Simulation summary

## Rh3Ir2Cu (P4/mmm)
r²SCAN results
volume: 13.6 Å³/atom

## Sr2FeWO6 (P-1)
r²SCAN+U results
volume: 12.7 Å³/atom
experiment: Sr2FeWO6 (P21/c): volume 12.57 Å³/atom (diffraction)